First-principles data

When Pd3V (I4/mmm) is measured, the bulk modulus is 180.3 GPa (ultrasonic sound velocities at 10 MHz). When L12 Pd3V is calculated with PBEsol, the bulk modulus K is 212 GPa.

We ran PBEsol on ordered MgSe0.25Te0.75 [Amm2] and found that its bulk modulus K is 39 GPa.

We ran PBEsol on ordered Mg0.5Hg0.5Te0.5Se0.5 [Pm] and found that its bulk modulus K is 43 GPa.

We ran PBEsol on MgPb2SSe2 [Imm2] and found that its bulk modulus K is 58 GPa.

When ordered Sr0.5Ca0.5PdO3 [Amm2] is calculated with r2SCAN, the bulk modulus K is 156 GPa.

We ran MACE-MPA-0 (machine-learned potential) on ordered Ba2CaSn0.5Ge0.5Te4 [C2/m] and found that its bulk modulus K is 36 GPa.

When CdCsLiTe2 [I-4m2] is calculated with PET-OMat-S (machine-learned potential), the bulk modulus K is 17 GPa.

We ran EAM (force field) on Ta2MoPd [P4/mmm] and found that its bulk modulus K is 214 GPa.

When M'-LuO4Ta is calculated with PBEsol, the bulk modulus K is 148 GPa.

We ran PET-MAD-S 1.6 (machine-learned potential) on AgCaLaMg [P4mm] and found that its bulk modulus K is 34 GPa.

Measurements on CdSnO3 (phase not stated) find a bulk modulus of 185 GPa. We ran PBEsol on CdSnO3 [R3c] and found that its bulk modulus K is 164 GPa.

When AuGaTe3 [P-1] is calculated with PBEsol, the bulk modulus K is 21 GPa.

When CIn2La6N [Fm-3m] is calculated with PET-OMat-S (machine-learned potential), the bulk modulus K is 59 GPa.

We ran EAM (force field) on Ta4Mo5 [I4/mmm] and found that its bulk modulus K is 232 GPa.

We ran PBEsol on GaZn4 [C2/m] and found that its bulk modulus K is 78 GPa.

As measured, PbTe (rock salt, Fm-3m) has a bulk modulus of 45.6 GPa (0 K, ultrasonic wave velocity in single crystal). We ran PBEsol on PbTe [P6_3/mmc] and found that its bulk modulus K is 43 GPa.

We ran r2SCAN on HfIrSb [P-42m] and found that its bulk modulus K is 155 GPa.

We ran SevenNet-0 (machine-learned potential) on Sc2FeSiGe [C2/m] and found that its bulk modulus K is 105 GPa.

We ran PET-OMat-S (machine-learned potential) on AgAlHg2Se4 [I-42m] and found that its bulk modulus K is 46 GPa.

We ran PBEsol on Rb3LuSc2Po6 [C2/m] (remark: doubtful: it relaxed to a cell whose proportions differ from the given one's by over 8%) and found that its bulk modulus K is 28 GPa.

We ran PET-OMat-S (machine-learned potential) on CoFeGaSi [F-43m] and found that its bulk modulus K is 200 GPa.

When BeMgP4Pb2 [I-4] is calculated with r2SCAN, the bulk modulus K is 62 GPa.

We ran PBEsol on CdMgS3Zn [P6_3mc] and found that its bulk modulus K is 64 GPa.

When Cl6CsPbTl [P312] is calculated with PBEsol, the bulk modulus K is 12 GPa.

When Co3Ni2Pd [P4/mmm] is calculated with PET-OMat-S (machine-learned potential), the bulk modulus K is 178 GPa.

We ran Stillinger-Weber (force field) on Cd5S3Se3Zn [Pm] and found that its bulk modulus K is 60 GPa.

When ScAlTe3 [R-3] is calculated with SevenNet-l3i5 (machine-learned potential), the bulk modulus K is 35 GPa.

We ran PBEsol on Mo3Nb2Ta [Pmma] and found that its bulk modulus K is 235 GPa.

We ran SevenNet-l3i5 (machine-learned potential) on CrMn3MoV [I4/mmm] and found that its bulk modulus K is 238 GPa.

When MnMoRu2Ta2 [I4mm] is calculated with MACE-MPA-0 (machine-learned potential), the bulk modulus K is 223 GPa.

When MnRh3Ti4 [P4/mmm] is calculated with PET-OMat-S (machine-learned potential), the bulk modulus K is 183 GPa.

We ran PET-OMat-S (machine-learned potential) on AuBi2Cs3Rb2 [R-3m] and found that its bulk modulus K is 11 GPa.